Calculated properties

ScGe2SbS5 in P3m1, no. 156 by HSE06 → calculated bandgap energy 1.08 eV
Be2Zn3S4Se in R3m, no. 160, +0.8% uniaxial strain along [11-20] by PBEsol → directional harmonic mean hole mass ⟨1/m_h*⟩⁻¹ 0.475 m_0, strain energy per atom 0.335 meV atom⁻¹, uniaxial tensile stress (negative in compression) 0.843 GPa
IrPt3GeSi3 in Pm, no. 6 by SevenNet-0 (machine-learned potential) → V/N 15.6 Å^3/atom
C in Ia-3, no. 206 by HSE06 → calculated minimum direct energy gap 3.530 eV [expt.: C (Fd-3m): smallest direct gap 7.06 eV (extrapolated to 0 K, by spectroscopic ellipsometry, on type IIa diamond, or 7.14 eV by another analysis of the spectra)]
TaWSSe3 in P3m1 by PBEsol → near-Fermi-level density of states (DOS, window half-width ≈ 0.2 eV) 0.444 states/eV per atom
In2AlGaN4 in P3m1, no. 156, +1.6% uniaxial strain along [11-20] by PBEsol → V/N 13.2 Å^3/atom
Sr2HfMnO6 in P4/mmm by PW91 (remark: not the ground state) → total magnetic moment per atom 0.30 Bohr magnetons per atom
Li3InF6 in Fm-3m, no. 225 by HSE06@PBE → calculated bandgap energy 7.04 eV